Simulation summary

Q: What does DFT-HSE06 give for ScBi2O4F in P4/mmm?
A: The calculated smallest direct gap is 2.69 eV, the calculated fundamental gap including spin–orbit effects is 2.43 eV and the calculated direct band gap with SOC is 2.51 eV.

Q: What does DFT-HSE06 give for Sn2LiBrCl4 in C2/m?
A: The calculated smallest direct gap is 3.42 eV, the calculated fundamental gap including spin–orbit effects is 3.32 eV and the calculated direct band gap with SOC is 3.32 eV.

Task: estimate the DFT-HSE06 result for RhCr3S6 in R-3.
Answer: calculated smallest direct gap 1.18 eV

Task: estimate the DFT-HSE06 result for YSI in Pmmn.
Answer: calculated smallest direct gap 3.55 eV, calculated fundamental gap including spin–orbit effects 3.36 eV and calculated direct band gap with SOC 3.36 eV

Q: What does GW (G₀W₀@r2SCAN) give for YF3 in Cmcm?
A: The calculated smallest direct gap is 12.17 eV, the quasiparticle residue at the top of the valence band is 0.81, the QP weight at the CBM is 0.86, the calculated fundamental gap including spin–orbit effects is 12.03 eV and the calculated direct band gap with SOC is 12.17 eV.

Q: What does DFT-HSE06 give for NbAmO4 in P2/c?
A: The calculated smallest direct gap is 3.36 eV.

Q: What does DFT-HSE06 give for AgRbCsCl3 in P21/m?
A: The calculated smallest direct gap is 4.26 eV and the calculated fundamental gap including spin–orbit effects is 4.20 eV.

Task: estimate the DFT-HSE06 result for PtGeTe in P213.
Answer: calculated smallest direct gap 0.87 eV, calculated fundamental gap including spin–orbit effects 0.51 eV and calculated direct band gap with SOC 0.83 eV

Task: estimate the DFT-HSE06 result for C10H6O6 in C2/c.
Answer: calculated smallest direct gap 3.24 eV and calculated fundamental gap including spin–orbit effects 3.22 eV

Q: What does DFT-HSE06 give for ZrSiO4 in I41/amd?
A: The calculated smallest direct gap is 6.73 eV and the calculated fundamental gap including spin–orbit effects is 6.45 eV.
Experiment gives it a band gap of 7.1 eV (estimate from synchrotron-excited luminescence spectra).

Task: estimate the DFT-r2SCAN result for Ca2LaAgF8 in I4/mmm.
Answer: calculated smallest direct gap 4.13 eV

Q: What does GW (G₀W₀@r2SCAN) give for MgSeO3 in Pnma?
A: The calculated smallest direct gap is 7.10 eV, the quasiparticle residue at the top of the valence band is 0.80, the QP weight at the CBM is 0.83, the calculated fundamental gap including spin–orbit effects is 6.77 eV and the calculated direct band gap with SOC is 7.09 eV.

Q: What does r2SCAN+U give for Ti2VO7P in P1?
A: The calculated smallest direct gap is 1.21 eV.

Task: estimate the DFT-HSE06 result for CuFeIBr3 in P1.
Answer: calculated smallest direct gap 2.00 eV and calculated fundamental gap including spin–orbit effects 1.92 eV

Task: estimate the DFT-HSE06 result for RhY2K3O6 in C2/m.
Answer: calculated smallest direct gap 3.81 eV and calculated fundamental gap including spin–orbit effects 3.72 eV

Task: estimate the DFT-HSE06 result for Ca6N3ICl2 in P-3m1.
Answer: calculated smallest direct gap 3.52 eV, calculated fundamental gap including spin–orbit effects 3.02 eV and calculated direct band gap with SOC 3.29 eV

Q: What does DFT-HSE06 give for C8H8Ag2N6O7S in Cc?
A: The calculated smallest direct gap is 3.22 eV and the calculated fundamental gap including spin–orbit effects is 3.17 eV.

Task: estimate the DFT-HSE06 result for VTaAm2O6 in P21/c.
Answer: calculated smallest direct gap 0.24 eV

Task: estimate the DFT-HSE06 result for C10H10N5O6V in P-1.
Answer: calculated smallest direct gap 4.05 eV and calculated fundamental gap including spin–orbit effects 3.99 eV

Q: What does DFT-HSE06 give for Sr3WO5Cl2 in Cmcm?
A: The calculated smallest direct gap is 5.13 eV, the calculated fundamental gap including spin–orbit effects is 5.12 eV and the calculated direct band gap with SOC is 5.12 eV.

Q: What does DFT-HSE06 give for Tb(HCO2)3 in R3m (remark: 4f levels left out)?
A: The calculated smallest direct gap is 5.89 eV.

Q: What does r2SCAN+rVV10 give for C10H12La2O16 in P21/c?
A: The calculated smallest direct gap is 4.18 eV.

Q: What does DFT-HSE06 give for CmAtBr2 in C2/m?
A: The calculated smallest direct gap is 4.18 eV and the calculated fundamental gap including spin–orbit effects is 3.08 eV.

Q: What does DFT-HSE06 give for NaICl2 in R-3m?
A: The calculated smallest direct gap is 2.34 eV, the calculated fundamental gap including spin–orbit effects is 2.01 eV and the calculated direct band gap with SOC is 2.08 eV.

Task: estimate the r2SCAN+U result for IrGaMnO6 in C2/c.
Answer: calculated smallest direct gap 0.20 eV and calculated fundamental gap including spin–orbit effects 0.09 eV

Q: What does r2SCAN+U give for PuPaBa2O6 in P21/c?
A: The calculated smallest direct gap is 1.52 eV and the calculated fundamental gap including spin–orbit effects is 1.17 eV.

Q: What does DFT-r2SCAN give for RhLaS3 in Pnma?
A: The calculated smallest direct gap is 0.93 eV.

Q: What does DFT-HSE06 give for TlRbFr2Br6 in Fm-3m?
A: The calculated smallest direct gap is 2.75 eV, the calculated fundamental gap including spin–orbit effects is 2.63 eV and the calculated direct band gap with SOC is 2.65 eV.

Q: What does DFT-HSE06 give for VCrO3 in P1?
A: The calculated smallest direct gap is 2.60 eV.

Q: What does r2SCAN+rVV10 give for CuTeCl6 in C2?
A: The calculated smallest direct gap is 0.88 eV and the calculated fundamental gap including spin–orbit effects is 0.81 eV.

Q: What does DFT-r2SCAN give for BaPbS2O8 in Pmc21?
A: The calculated smallest direct gap is 5.18 eV and the calculated fundamental gap including spin–orbit effects is 4.36 eV.

Task: estimate the DFT-HSE06 result for MoAg2I4O14 in C2/c.
Answer: calculated smallest direct gap 3.34 eV, calculated fundamental gap including spin–orbit effects 3.14 eV and calculated direct band gap with SOC 3.26 eV